Calculated properties

crystal & symmetry & case & expt. & method & calculated band-gap energy [eV] \\
\hline
BaSr$_{8}$Ca$_{4}$ & - & (100)-oriented film, ca. 7 Å thick, in the ordered crystal's own setting, outermost Ca sites occupied by Na & - & DFT-HSE06 & 0.00 \\
Cd$_{2}$SeS & P$\bar{4}$m2, tetragonal & - & - & DFT-PBEsol & 0.68 \\
Mg$_{2}$Pd$_{3}$Zn$_{4}$ & C2/m, monoclinic & (010)-oriented surface, t$_{film}$ = 7.8 Å & - & MS-PBEl & 0.00 \\
MnPt$_{4}$Co$_{5}$ & P4/m, tetragonal & - & - & rev-vdW-DF2 & 0.00 \\
CoTi$_{2}$Si$_{2}$ & P4/mbm, tetragonal & (100)-oriented surface, t$_{film}$ = 5.9 Å & - & DFT-PBEsol & 0.00 \\
BiGaTeO$_{6}$ & P312, trigonal & (11$\bar{2}$0)-oriented surface, t$_{film}$ = 10.4 Å & bulk BiGaTeO6 (P312): band gap = 3.49 eV (298 K, UV-vis diffuse reflectance) & WC & 2.19 \\
BaMnWO6 & P312 & - & - & LDA+U & 2.09 \\
Ra$_{2}$PdO$_{3}$ & Immm, orthorhombic & (001)-oriented surface, t$_{film}$ = 20.2 Å & - & DFT-PBEsol & 0.00 \\